Computed values

## alpha-BiB3O6 [C2]
revPBE results
remark: it relaxed far from the starting structure
bulk modulus K: 47 GPa
experiment: bulk modulus 38 GPa (high-pressure powder XRD)